NaFeNbSe₃ (P2₁/m)
functional: r2SCAN meta-GGA
volume: 21 Å³ per atom

Fe₄Pt₅Au (P4/mmm)
functional: r2SCAN meta-GGA
volume: 14 Å³ per atom

MgCd₅As₂Cl₆ (P-3m1)
functional: r²SCAN+rVV10
volume: 26 Å³ per atom

Y₂Pd₂Cu (Immm)
functional: r2SCAN meta-GGA
volume: 20 Å³ per atom

Er₃Cu₄Sn₄ (Immm)
functional: r2SCAN meta-GGA
volume: 20 Å³ per atom

Rb2PaNpO6 (P4/mmm)
functional: r2SCAN meta-GGA
volume: 16 Å³ per atom

Mg₆Pd₅Bi (Immm)
functional: r2SCAN meta-GGA
volume: 17 Å³ per atom

A-site-ordered perovskite GdCu₃Mn₄O₁₂
functional: r²SCAN+U
volume: 10 Å³ per atom

Rb₃Ac₂ThS₆ (C2/m)
functional: r²SCAN+rVV10
volume: 31 Å³ per atom

Y₃GaS₂ (Immm)
functional: r2SCAN meta-GGA
volume: 23 Å³ per atom

C₉H₁₈N₄O₂ (P-1)
functional: r²SCAN+rVV10
volume: 8 Å³ per atom

CsRb₄CuP₂ (P6₃/mmc)
functional: r²SCAN+rVV10
volume: 35 Å³ per atom

Y₂AuZn₃Ga₄ (P-4m2)
functional: r2SCAN meta-GGA
volume: 18 Å³ per atom

La₂Pt₄Ga₃Al (P-4m2)
functional: r2SCAN meta-GGA
volume: 19 Å³ per atom

Ti₂PdZn₅ (I4/mmm)
functional: r2SCAN meta-GGA
volume: 15 Å³ per atom

CaAu₁₀Al₂ (Fmmm)
functional: r2SCAN meta-GGA
volume: 19 Å³ per atom

Li₄CuCo₅O₁₂ (C2/m)
functional: r²SCAN+U
volume: 9 Å³ per atom

Ti₆GeBi₂ (P-62m)
functional: r2SCAN meta-GGA
volume: 19 Å³ per atom

CsAl(NH₂)₄ (P4/n)
functional: r²SCAN+rVV10
volume: 10 Å³ per atom
measured: volume 10.94 Å³/atom (diffraction)

CsH3P2O7·H2O (P-1)
functional: r2SCAN meta-GGA
volume: 12 Å³ per atom
measured: volume 12.22 Å³/atom (diffraction)

Nb2Rh3Pt (Cmmm)
functional: r2SCAN meta-GGA
volume: 15 Å³ per atom

Zr₃MnGa₃ (C2/m)
functional: r2SCAN meta-GGA
volume: 19 Å³ per atom

LaCuAu₂ (C2/c)
functional: r2SCAN meta-GGA
volume: 21 Å³ per atom

Ti6IrPd5 (Immm)
functional: r2SCAN meta-GGA
volume: 15 Å³ per atom

MgGa2H2F6 (P-3m1)
functional: r²SCAN+rVV10
volume: 14 Å³ per atom

BiIn₃Te₄ (Immm)
functional: r²SCAN+rVV10
volume: 31 Å³ per atom

PdPtIn₂ (Fm-3m)
functional: r2SCAN meta-GGA
volume: 18 Å³ per atom

Cs₂NpSe₄ (I4/mmm)
functional: r²SCAN+rVV10
volume: 37 Å³ per atom

TlScGeCl₆ (P312)
functional: r²SCAN+rVV10
volume: 29 Å³ per atom

Cs₃SbF₈ (P6₃mc)
functional: r2SCAN meta-GGA
volume: 20 Å³ per atom

potassium iodide (Fm-3m)
functional: r²SCAN+rVV10
volume: 43 Å³ per atom
measured: volume 44.09 Å³/atom (diffraction)

C₄H₄O₂N₂ (P2₁/c)
functional: r²SCAN+rVV10
volume: 9 Å³ per atom
measured: volume 9.50 Å³/atom (diffraction)